Calculated properties

Compound, Symmetry, System, Theory, Result, experiment
WMo6Re2C9, #187, -, DFT-r2SCAN, net magnetization 0.00 μB per atom, -
YAgO2, #194, (10-10) slab, DFT-r2SCAN, ionization energy 5.30 eV, -
Zr2GeO6, #14, -, DFT-r2SCAN, ρ 5.83 g/cm3; cohesive energy of the solid 6.66 eV/atom, -
Ca2TbCr3Te4, #99, -, DFT-r2SCAN, ΔHf -0.90 eV/atom, -
Sc2NiPt2Si2, Pbam, -, DFT-r2SCAN, ΔHf -1.19 eV/atom, -
La2NiInO6, #31, -, r2SCAN+U, ρ 7.11 g/cm3; signed distance to the hull of all other phases (positive above) 31 meV/atom; density of states at the Fermi level 0.11 per eV per atom, -
CeMnCl6, #13, -, r2SCAN+U, V/N 27.0 A^3/atom, -
alpha-CaF2, -, -, "diffusion Monte Carlo on cohesion (with LDA's fixed nodes, against r2SCAN)", diffusion Monte Carlo correction to the cohesive energy -0.08 eV/atom, -
Fe9Ti3O16, C2, -, r2SCAN+U, net magnetization 1.00 μB per atom, -
HfTi2, #191, (10-11) slab, DFT-r2SCAN, γ_surf 2.00 J m⁻², -
La2WO5, #87, -, DFT-r2SCAN, ρ 7.35 g/cm3; signed distance to the hull of all other phases (positive above) 42 meV/atom; cohesive energy of the solid 6.94 eV/atom, -
CsKSrSi4, #198, -, DFT-r2SCAN, V/N 31.4 A^3/atom, -
MgZnSnSiAs4, #82, "light: sun, lifetime: 1, gap: HSE06, bands: semilocal", "HSE06, with r2SCAN's spin-orbit correction", calculated cell absorber Eg 1.53 eV, -
KWO3, Pm-3m, (310) surface, DFT-r2SCAN, E_vac − EF 3.26 eV, -
Ba2InF7, P21/c, -, DFT-r2SCAN, ρ 5.40 g/cm3; signed distance to the hull of all other phases (positive above) 4 meV/atom; cohesive energy of the solid 4.95 eV/atom, -
stannite-type Cu2HgSiTe4, -, -, r2SCAN+rVV10, V/N 27.5 A^3/atom, -
Li14ZnSn, #123, (100) slab, DFT-r2SCAN, γ_surf 0.57 J m⁻², -
Au7Sn2C, P-1, -, DFT-r2SCAN, ΔHf -0.01 eV/atom, -
BeTa2O6, P321, -, DFT-r2SCAN, ρ 7.98 g/cm3; signed distance to the hull of all other phases (positive above) 77 meV/atom; cohesive energy of the solid 7.07 eV/atom, -
HfTi2S6, #162, -, rev-vdW-DF2, calculated energy band gap 0.17 eV, -
NiRuTaO6, #47, -, r2SCAN+U, largest site-resolved magnetic moment 1.67 Bohr magnetons; Js 0.00 T, -
calcite CaCO3, -, -, DFT-r2SCAN, shear elastic modulus 34 GPa; modulus of elasticity in tension 89 GPa, "shear modulus = 31.8 GPa, Young's modulus = 84.3 GPa (calcite)"
Ni11S24, P2/m, "double counting: fixed, kelvin: 600", "PBEsol+DMFT at 600 K with a fixed double counting, paramagnetic", DMFT-calculated electronic gap of the paramagnet 0.0 eV; mass renormalisation factor within DMFT 1.90; Sommerfeld parameter γ per f.u. in dynamical mean-field theory (DMFT) 120.2 mJ/(mol K²); largest persistent on-site moment along one axis in the paramagnetic DMFT solution 0.50 Bohr magnetons; largest instantaneous local magnetic moment along one axis from DMFT 1.14 Bohr magnetons, -
AuHfTiO5, P21/c, -, r2SCAN+U, V/N 12.6 A^3/atom, -
NiBeB, #62, -, DFT-r2SCAN, bulk modulus B0 226 GPa, -
SrFe2SiO5, #129, -, r2SCAN+U, ρ 3.59 g/cm3; signed distance to the hull of all other phases (positive above) 241 meV/atom, -
MnSiO3, R-3, -, r2SCAN+U, V/N 9.5 A^3/atom, MnSiO3 (P-1): volume = 11.60 Å³/atom (diffraction)
Al2RuO5, #15, -, r2SCAN+U, "largest site-resolved magnetic moment 1.20 Bohr magnetons; Js 0.00 T; lowest energy among non-FM spin configurations, referenced to FM -17 meV per magnetic atom", -
SrAl2ZrO6, #15, -, DFT-r2SCAN, ρ 4.25 g/cm3; cohesive energy of the solid 6.63 eV/atom, -
La2RuZn4, #129, -, DFT-r2SCAN, net magnetization 0.00 μB per atom, -
Mn2BiSb, #187, -, DFT-r2SCAN, ΔHf -0.14 eV/atom, -
BiCoGeO5, #14, -, r2SCAN+U+rVV10, "largest site-resolved magnetic moment 2.95 Bohr magnetons; Js 0.00 T; lowest energy among non-FM spin configurations, referenced to FM -28 meV per magnetic atom", -